| Compound | Symmetry | System | Theory | Remark | Volume per atom [Å3/atom] | observed |
|---|---|---|---|---|---|---|
| SnSi₂Ge₃ | #44 | -2% uniaxial strain along [010] | MACE-MPA-0 (machine-learned potential) | - | 24 | - |
| BiSbTe₂ | #156 | +1.2% uniaxial strain along [1-100] | DFT-LDA | - | 33 | - |
| CoNi₃Al₄ | #166 | -1.5% biaxial strain in the (0001) plane | DFT (PBE) | - | 12 | - |
| SrLa | #221 | - | DFT (PBEsol) | - | 42 | - |
| low cristobalite (SiO₂) | - | - | non-SCC DFTB (tight binding) | - | 14 | volume = 14.27 Å³/atom (296 K, diffraction) |
| SrTiNi₂Bi₂ | #160 | +0.8% biaxial strain in the (0001) plane | DFT (PBEsol) | - | 22 | - |
| B1 HfC | - | +1% uniaxial strain along [001] | SevenNet-l3i5 (machine-learned potential) | - | 13 | - |
| Ca₂FeNbO₆ | #123 | - | DFT (PBE) | - | 12 | - |
| GeSi3 | C2 | -1.5% biaxial strain in the (001) plane | DFT (PBEsol) | - | 21 | - |
| W₂S₃Se | #6 | - | vdW-DF2 | - | 21 | - |
| fluorite-type CoSi₂ | - | -0.5% uniaxial strain along [111] | DFT-LDA | - | 12 | unstrained CoSi2 (Fm-3m): volume = 12.87 Å³/atom (diffraction) |
| GeSi₂O₆ | #5 | +0.5% biaxial strain in the (001) plane | DFT (PBEsol) | - | 13 | - |
| In₃AlN₄ | #156 | - | r²SCAN+rVV10 | - | 14 | - |
| Cd₃HgSTe₃ | #6 | - | PET-OMAD-S (machine-learned potential) | - | 32 | - |
| La₃BiAl₂O₉ | #123 | - | DFT (PBEsol) | - | 13 | - |
| GaAl2P2N | Imm2 | - | PET-OMat-S (machine-learned potential) | - | 17 | - |
| CuZr | #63 | - | MEAM (force field) | doubtful: it relaxed to a cell whose proportions differ from the given one's by over 8% | 18 | - |
| BaBiO₂Cl | #63 | - | r²SCAN+rVV10 | - | 22 | - |
| WN | #186 | - | DFT (PBEsol) | - | 12 | WN (P-6m2): volume = 10.23 Å³/atom (diffraction) |
| Na₂ClBr | #166 | -1% biaxial strain in the (10-10) plane | MACE-MPA-0+D3(BJ) (machine-learned potential) | - | 23 | - |
| HgIn2Se4 | I-4 | - | PET-OMAD-S (machine-learned potential) | - | 28 | volume = 28.00 Å³/atom (diffraction) |
| L12 Fe₃Ge | - | - | DFT (PBEsol) | - | 12 | Fe3Ge (P63/mmc): volume = 12.21 Å³/atom (diffraction) |
| H₂TeO₄ | #19 | -1.5% biaxial strain in the (001) plane | MACE-MPA-0+D3(BJ) (machine-learned potential) | - | 12 | - |
| ZrMoN2 | P-3m1 | - | DFT (PBE) | - | 11 | - |
| K2BaGeO4 | I-4 | - | WC | - | 20 | - |
| fcc Ag | - | - | DFT (r2SCAN) | - | 17 | volume = 16.87 Å³/atom (diffraction) |
| 1:2 ordered perovskite Ba₃MgNb₂O₉ | - | - | optB86b-vdW | - | 14 | volume = 13.65 Å³/atom (diffraction) |
| Cu₂BiSbS₄ | #11 | -2.4% uniaxial strain along [010] | DFT (PBE) | - | 22 | - |
| Sr2HfZrO6 | Amm2 | - | DFT (PBE) | - | 14 | - |
| PtZn | #166 | - | DFT (PBEsol) | - | 14 | PtZn (P4/mmm): volume = 14.40 Å³/atom (diffraction) |
| Hg₂SeTe | #160 | - | MACE-MPA-0 (machine-learned potential) | - | 34 | - |
| HfZr | P-3m1 | - | DFT (PBEsol) | - | 22 | - |